Computed values

| formula | symmetry | method | remark | result | expt. |
|---|---|---|---|---|---|
| In15Sc4Y | No. 123 | DFT (r2SCAN) | - | 400–700 nm absorption cross section per volume of a sphere in water in the small-particle limit 14 μm²/μm³; 700–1350 nm absorption cross section per volume of a sphere in water in the small-particle limit 3.4 μm²/μm³ | - |
| VTl2Cl3F | No. 71 | r²SCAN+U+rVV10 | - | enthalpy of formation -1.63 eV/atom | - |
| Ni9Co2Cr | No. 123 | DFT (r2SCAN) | - | unsigned quadrupole coupling constant (QCC) of Co 52.3 MHz; highest-frequency Co NQR line 11.2 MHz | - |
| ZnK2S2 | No. 72 | r²SCAN+rVV10 | - | VB1–VB2 splitting 0.00 eV | - |
| Li2AgCuS2 | Ibam | hybrid DFT (HSE06) | - | theoretical minimum direct band gap 3.41 eV; theoretical band gap with SOC 2.92 eV | - |
| YBiO2S | P21/m | DFT (r2SCAN) | - | main component V_zz of the EFG tensor at Y 4.10 ×10²¹ V/m²; asymmetry parameter η of the Y EFG tensor 0.18; main component V_zz of the EFG tensor at Bi -28.2 ×10²¹ V/m²; asymmetry parameter η of the Bi EFG tensor 0.26; unsigned quadrupole coupling constant (QCC) of Bi 288 MHz; highest-frequency Bi NQR line 47.7 MHz | - |
| Cr2EuKO8 | No. 12 | DFT (r2SCAN) | - | occupation n_3p per K atom 6.0; potassium 3p band centre (filled states only, valence band top at zero) -10.99 eV; occupation n_5d per Eu atom 1.1; europium 5d band centre (filled states only, valence band top at zero) -2.96 eV; occupation n_4f per Eu atom 6.2; europium 4f band centre (filled states only, valence band top at zero) -0.78 eV | - |
| Ga3Hf2 | No. 83 | DFT (r2SCAN) | - | average volume per atom 17.7 Å³ per atom | Ga3Hf2 (Fdd2): volume 17.53 Å³/atom (diffraction) |
| aluminium monosulfide | No. 12 | r²SCAN+rVV10 | - | average volume per atom 22.4 Å³ per atom | - |
| Al4ZnSr3 | No. 59 | DFT (r2SCAN) | - | 400–700 nm absorption cross section per volume of a sphere in water in the small-particle limit 16 μm²/μm³; 700–1350 nm absorption cross section per volume of a sphere in water in the small-particle limit 4.6 μm²/μm³ | - |
| Pt3In2Sn | Cmcm | DFT (r2SCAN) | - | nearest-neighbour Pt–Sn distance 2.71 angstrom; nearest-neighbour Pt–In distance 2.76 angstrom | - |
| Ag2MgFeF7 | Imma | r²SCAN+U shifted to the HSE06 gap | - | n_∞ 1.60; electronic dielectric constant 2.56; 589 nm refractive index 1.63; optical birefringence (λ → ∞) 0.020; 589 nm birefringence 0.032; V-number 25 | - |
| Y9LaSi8 | No. 4 | DFT (r2SCAN) | - | occupation n_5d per La atom 2.3; occupied La 5d band center relative to the Fermi level -2.07 eV; occupation n_4f per La atom 0.1; occupied La 4f band center relative to the Fermi level -1.62 eV; occupation n_4d per Y atom 2.1; occupied Y 4d band center relative to the Fermi level -2.11 eV | - |
| VTiGeC | No. 187 | DFT (r2SCAN) | - | worst-axis resistivity scaling figure of merit ρ_0 × λ 22.8 ×10⁻¹⁶ Ω m² | - |
| IrFeAs4 | No. 10 | DFT (r2SCAN) | - | d(log moment)/d(log volume) 2.50; incompressibility K 141 GPa | - |
| Ir2MnHf | No. 123 | DFT (r2SCAN) | - | net magnetic moment μ 0.00 μ_B/atom | - |
| VAuO4 | No. 9 | hybrid DFT (HSE06) | - | theoretical energy band gap 3.01 eV | - |
| Bi2GdO4F | No. 123 | DFT (r2SCAN) | - | main component V_zz of the EFG tensor at F -1.10 ×10²¹ V/m²; asymmetry parameter η of the F EFG tensor 0.00 | - |
| barium carbodiimide | No. 167 | DFT (r2SCAN) | - | theoretical a_V (lowest direct gap) 0.42 eV; incompressibility K 33.1 GPa | BaCN2 (tetragonal, I4/mcm): bulk modulus 69 GPa (powder, 300 K, high-pressure synchrotron X-ray diffraction in diamond anvil cell) |
| NaScTe2 | R-3m | r²SCAN shifted to the HSE06 gap + SOC | - | theoretical E_onset − E_g 0.73 eV; photon energy at which the direct absorption coefficient reaches 10 μm⁻¹ 2.24 eV; coefficient of direct absorption for 589 nm light 6.7 per μm; theoretical maximum power conversion efficiency of a 0.5 μm thick solar cell from direct absorption 13.2 % | - |
| NbICl3 | No. 71 | r²SCAN+rVV10 | - | unsigned quadrupole coupling constant (QCC) of I 525 MHz; highest-frequency I NQR line 157 MHz | - |
| Ca2Pd4Sn3Bi | P-4m2 | DFT (r2SCAN) | - | 400–700 nm absorption cross section per volume of a sphere in water in the small-particle limit 33 μm²/μm³; 700–1350 nm absorption cross section per volume of a sphere in water in the small-particle limit 3.9 μm²/μm³ | - |
| RhCaO3 | No. 63 | DFT (r2SCAN) | - | C11 382 GPa; C12 105 GPa; C13 77.8 GPa; C22 229 GPa; C23 133 GPa; C33 351 GPa | - |
| YNa2KCl6 | No. 146 | r²SCAN+rVV10 | - | m_e* 12.00 m₀ | - |
| BiAsSe3 | No. 11 | hybrid DFT (HSE06) | - | theoretical minimum direct band gap 1.10 eV; theoretical band gap with SOC 0.30 eV; theoretical smallest same-k valence-to-conduction gap with SOC 0.77 eV | - |
| TaCrSr4O8 | No. 65 | r²SCAN+U shifted to the HSE06 gap | - | photon energy at which the direct absorption coefficient reaches 1 μm⁻¹ 4.64 eV; theoretical E_onset − E_g 0.30 eV; photon energy at which the direct absorption coefficient reaches 10 μm⁻¹ 4.95 eV; coefficient of direct absorption for 589 nm light 0.00 per μm; theoretical maximum power conversion efficiency of a 0.5 μm thick solar cell from direct absorption 0.0 % | - |
| Th2CmO6 | No. 164 | DFT (r2SCAN) | - | size of the spin moment μ_S per curium atom with spin-orbit interaction included 5.67 Bohr magnetons; net spin magnetic moment including spin–orbit interaction 5.82 μB per formula unit | - |
| ordered Ge0.5Si0.5 | No. 12 | DFT (r2SCAN) | - | pressure coefficient of the band gap dE_g/dP 12.8 meV/GPa; theoretical band gap volume deformation potential -1.02 eV; theoretical a_V (lowest direct gap) -0.16 eV; incompressibility K 79.9 GPa | - |
| NZP-type BaZr4P6O24 | - | DFT (r2SCAN) | - | B/G 1.32; longitudinal wave speed c_L 5.99 km/s; v_t 3.68 km/s; average acoustic velocity 4.06 km/s; Debye temperature 490 K; κ_min 1.2 W m⁻¹ K⁻¹ | - |
| MgLaCa2 | No. 139 | DFT (r2SCAN) | metallic, and in good metals electrons carry most of the heat | B/G 1.50; longitudinal wave speed c_L 4.08 km/s; v_t 2.43 km/s; average acoustic velocity 2.69 km/s; Debye temperature 240 K; κ_min 0.45 W m⁻¹ K⁻¹ | - |
| Ba3MoO6 | P21/c | DFT (r2SCAN) | - | B/G 3.37; longitudinal wave speed c_L 4.91 km/s; v_t 2.27 km/s; average acoustic velocity 2.55 km/s; Debye temperature 296 K; κ_min 0.80 W m⁻¹ K⁻¹ | - |
| Sc3RhIn2GaGe2 | Amm2 | DFT (r2SCAN) | - | unsigned quadrupole coupling constant (QCC) of Ge 37.1 MHz; highest-frequency Ge NQR line 6.17 MHz | - |